Computed values

formula; symmetry; system; method; remark; result; lab value
Ba9Ge4O; I4/m; +1.5% uniaxial strain along [001]; DFT (PBEsol); -; "strain-induced change in total energy 1.061 meV/atom; longitudinal stress in uniaxial tension (+) or compression (−) 0.675 GPa"; -
austenitic GaMnNi2; -; -; DFT (PBEsol); -; "N(E) within ~0.2 eV of EF 0.675 states/eV per atom; ⟨vF⟩ 4.183 10⁵ m/s; spin polarization ratio near the Fermi energy -31.52 %; maximum local spin moment 3.207 μB"; ordered moment 3.05 μB (for Mn, 220 K, powder neutron diffraction)
hexagonal Li6AsBi; P-6m2; -; WC; without LO-TO splitting; highest Γ-point phonon frequency 462 cm-1; -
monoclinic NbAs2; C2/m; C2 before optimization; DFT (PBEsol); -; average volume per atom 17.7 A^3/atom; volume 18.01 Å³/atom (295 K, diffraction)
orthorhombic Ir5Mo; Cmmm; -; DFT (PBEsol); -; N(E) within ~0.2 eV of EF 0.720 states/eV per atom; -
orthorhombic C6H6N2O2; Pna2_1; at 2 GPa; r²SCAN+D3(BJ)-ATM; -; average volume per atom 8.3 A^3/atom; C6H6N2O2 (Pna21) at ambient pressure: volume 9.22 Å³/atom (100 K, diffraction)
orthorhombic Ir4Ru5Nb3; Pmmm; at the lattice parameters of Nb3Ru5Co4; DFT (PBEsol); -; Debye temperature (elastic) 526.1 K; -
tetragonal BiTi2Hf2Sb; I4mm; -; DFT (PBEsol); -; N(E) within ~0.2 eV of EF 0.610 states/eV per atom; -